crystal, space group, system, theory, remark, result, lab value
Ge₃As₂P, C2/m, "neutral interstitial Li atom, 36-atom supercell", DFT-r2SCAN, -, calculated widest gap near the Fermi level 0.658 eV; calculated gap between filled and empty levels 0.000 eV, -
SrMgP₂O₇, C2, -, DFT-r2SCAN, -, volume 12.2 Å³ per atom, "SrMgP2O7 (P21/c): volume = 12.72 Å³/atom (293 K, diffraction)"
HfNi₇Mn₈, Fd-3m, dopants far apart, r2SCAN+rVV10, -, density of states within about 0.4 eV of the Fermi level 0.472 states/eV per atom; spin polarisation near the Fermi level -26.58 %; net spin moment of the cell 68.13 μB; largest spin moment on one atom 3.803 μB, -
(001) CaBi₂O₄ surface, C2/m, slab thickness = 12.2 Å, HSE03, doubtful: it includes the strain energy of another functional's geometry, surface energy 0.19 J/m², -
NaCoNi₂O₆, C2/m, -, r2SCAN+rVV10, doubtful, hole mass (harmonic mean over directions) 5.687 m_e, -
Heusler TiPd₂In, -, "Co substitutional on Pd, on 1 of 16 sublattice sites", DFT-r2SCAN, -, lattice constant a 6.386 Å; mean distance from the doped site to its 8 nearest neighbours 2.725 Å; change in volume per atom -0.699 %, -
MgLaRu, P31m, "neutral La-site vacancy, relative to the pure elements, supercell of 27 atoms", DFT-HSE06, doubtful: it includes the strain energy of another functional's geometry, formation energy 3.66 eV, -
MgZrPtAg, F-43m, "Hf substitutional on Zr, on 1 of 8 sublattice sites", DFT-r2SCAN, -, substitution energy 0.07 eV, -
(001) NaFeGe₂O₆ pyroxene surface, -, slab thickness = 10.5 Å, r2SCAN+rVV10, not the ground state; doubtful: it includes the strain energy of another functional's geometry, surface energy 1.40 J/m², -
Zr2TiGeO8, P2, "Pd substituting for Ge, 1 in 4", DFT-r2SCAN, -, substitution energy 4.74 eV, -
ZrVGe, I4/mmm, "Hf substitutional on vanadium, on 1 of 10 sublattice sites", DFT-HSE06, -, density of states within about 0.4 eV of the Fermi level 0.420 states/eV per atom, -
HfAg, -, "(001) film, about 13 Å thick", DFT-HSE06, -, density of states within about 0.2 eV of the Fermi level 0.605 states/eV per atom, -